DFT results

NaFeAs (space group P4/nmm), (100) surface, 9.8 Å film; DFT-PBE (remark: doubtful); work function Φ: 3.40 eV [experimental value: NaFeAs (P4/nmm): work function 2.45 eV (on the (001) face, by laser photoemission, on a cleaved crystal)]
(010) CoNiGeSi surface (space group Pmn2₁), film 10.6 angstroms in thickness; DFT (LDA); work function Φ: 4.72 eV
ferrous chloride (FeCl₂) (space group R3̄m), two-dimensional (2D) nanosheet, 1L nanosheet; rev-vdW-DF2; work function Φ: 5.68 eV
AuCu3-type YSn3 (space group Pm-3m), (111) surface, 13.4 Å film; DFT-PBE; work function Φ: 3.85 eV
CdCu2 (space group I4/mmm), (110) surface, 10.9 Å film; DFT-PBE; work function Φ: 4.48 eV
(010) HfZr₂CN₂ surface (space group Imm2), film 9.2 angstroms in thickness; DFT-PBE; work function Φ: 2.47 eV
Mg-Ti-Ag-Tl compound MgTiAgTl, (110) surface slab, t ≈ 10 Å, outermost Tl atoms replaced with Ga; DFT-PBE; work function Φ: 4.05 eV
vanadium dioxide (VO₂) (space group Pnma), (001) surface, film 16.8 angstroms in thickness; WC; work function Φ: 4.52 eV [experimental value: VO2 (P21/c): work function 4.81 eV]
niobium digermanide (NbGe₂) (space group I4/mmm), (001) surface, film 8.5 angstroms in thickness; DFT-PBE; work function Φ: 4.10 eV
(101) ε-titanium hydride surface, film 7.6 angstroms in thickness; DFT (LDA); work function Φ: 4.45 eV
niobium boride Nb₃B₂ (space group P4/mbm), (100) surface, film 6.2 angstroms in thickness; DFT-PBEsol; work function Φ: 3.92 eV [experimental value: Nb3B2 (P4/mbm): work function 3.35 eV (extrapolated to 0 K from linear high-temperature dependence)]
1T-titanium diselenide, two-dimensional (2D) nanosheet, 2-layer; SCAN (remark: doubtful); work function Φ: 5.45 eV
zirconium nickel silicide ZrNiSi₂ (space group Pmn2₁), (100) surface, film 7.7 angstroms in thickness; DFT-PBE; work function Φ: 4.02 eV
HfTiSi4 (space group F222), (110) surface, 4.2 Å film; DFT-PBEsol; work function Φ: 3.65 eV
(010) CGeSi₄ surface (space group Imm2), film 5.4 angstroms in thickness; DFT-PBE; work function Φ: 5.08 eV
W2GeSi3 (space group Amm2), (010) surface, 6.9 Å film; DFT-PBE; work function Φ: 4.33 eV